Calculated properties

Crystal & Space group & Case & Theory & Remark & Result & experimental value \\
\hline
MnCo2Zn3 & Cmmm & - & GGA-PBEsol & - & lattice parameter a 3.622 angstrom; unit cell dimension b 10.84 angstrom; lattice parameter c 3.661 angstrom; calculated density 8.522 g/cc; average nearest-neighbor distance 2.542 angstrom & - \\
FeVO$_{4}$ (ferric vanadate) & C2/m & - & r²SCAN & not the ground state & cell volume per atom 11.6 A^3/atom & FeVO4 (Cmcm): volume 11.86 Å³/atom (diffraction) \\
FeNbO$_{3}$ & R$\bar{3}$ & - & GGA-PBEsol & - & density of states within about 0.2 eV of the Fermi energy 0.659 states/eV per atom; spin polarization near the Fermi level -82.15 %; maximum local spin moment 3.263 μB & - \\
In2GaAs3 & Immm & - & MS-PBEl & - & density of states within about 0.2 eV of the Fermi energy 0.549 states/eV per atom & - \\
SnTaNbTe$_{6}$ & Cm & - & r2SCAN+rVV10 & - & calculated density 7.349 g/cc; average nearest-neighbor distance 2.845 angstrom; lattice parameter a 13.47 angstrom; unit cell dimension b 3.508 angstrom; lattice parameter c 11.71 angstrom; conventional unit-cell parameter β 108.9 degrees & - \\
Ba$_{3}$ScAl$_{2}$O$_{9}$ & P$\bar{3}$m1 & same cell size and shape as Ba$_{3}$ScFe$_{2}$O$_{9}$ & r²SCAN & - & density of states within about 0.4 eV of the Fermi energy 0.839 states/eV per atom & - \\
NaBaAs & P-62m & - & MS-B86bl & - & directionally averaged hole effective mass (harmonic mean) 0.332 mₑ & - \\
SnTiBr$_{6}$ & C2/m & - & r2SCAN+D3(BJ) & - & cell volume per atom 30.7 A^3/atom & - \\
CoPdNiSi$_{6}$ & P3m1 & - & MACE-MPA-0 (machine-learned potential) & - & enthalpy of formation -0.34 eV per atom & - \\
K2NiF4-type barium orthostannate & - & under +4.5% shear between [110] and [001] & PET-MAD-S 1.6 (machine-learned potential) & - & elastic strain energy 5.163 meV/atom; shear stress component 2.269 GPa & - \\
C$_{4}$H$_{5}$Cl$_{3}$O$_{3}$ & P$\bar{1}$ & P = 6 GPa & HSE06+D3 & - & conduction-band effective mass 2.13 mₑ & - \\
BePb$_{4}$S$_{3}$Se$_{2}$ & I4/mmm & - & GGA-PBEsol & without LO-TO splitting & maximum zone-center phonon frequency (no LO-TO splitting) 670 cm^-1 & - \\
CH3SiNO & Pnma & - & PBEsol+D3(BJ) & - & cell volume per atom 11.0 A^3/atom & - \\
Pt$_{2}$VS$_{6}$ & C2/m & - & rVV10 & - & cell volume per atom 19.9 A^3/atom & - \\
Ba$_{2}$CdN$_{2}$ & I4/mmm & - & MACE-MPA-0 (machine-learned potential) & - & cell volume per atom 24.5 A^3/atom & - \\
Pb$_{2}$ZrTiO$_{6}$ (PZT 50/50) & P4/mmm & - & HSE & - & onset of the high-absorption region (α ≥ 10/μm) 4.172 eV; optical reflectivity at a wavelength of 589 nm 19.15 %; n at 589 nm 2.556; extinction coefficient k at 589 nm 0.000; n at 193 nm 2.338; extinction coefficient k at 193 nm 1.744 & PbZr0.5Ti0.5O3 (alloy, P4mm): refractive index 2.54 (film, ellipsometry at 633 nm) \\